NaSc(SeO3)2 (Pnma, No. 62) was studied in PBE+D3, where its heat of formation equals -1.8 eV/atom.

Ca2AlTaO6 (P21/c) was studied in LDA, where its heat of formation equals -3.5 eV/atom.

Measurements on CrCl2 (Pnnm) find a formation enthalpy of -94.5 kcal/mol (orthorhombic, 298 K). chromium(II) chloride (Pnnm, No. 58) was studied in PET-OMat (a learned potential that was trained on PBE), at its own relaxed structure and not DFT's, where its heat of formation equals -0.9 eV/atom.

As measured, RbC8 (Fddd) has a formation enthalpy of -47.8 kJ/mol, or -0.055 eV/atom. stage-1 rubidium graphite was studied in LDA, where its heat of formation equals -0.1 eV/atom.

Experiment gives Hg2SO4 (P2/c) a formation enthalpy of -743.09 kJ/mol (298 K). Within PBE+D3, mercurous sulfate (P2/c, No. 13) is found to have a heat of formation of -1.0 eV/atom.

Within revPBE, Heusler Ru2MnGa (Fm-3m, No. 225) is found to have a heat of formation of -0.3 eV/atom.

In experiments on YGa (Cmcm), the formation enthalpy is -140 kJ/mol (powder, high-temperature direct synthesis calorimetry). YGa (Cmcm) was studied in r²SCANh, where its heat of formation equals -0.8 eV/atom.

Within rev-vdW-DF2, perovskite samarium chromite is found to have a heat of formation of -3.0 eV/atom.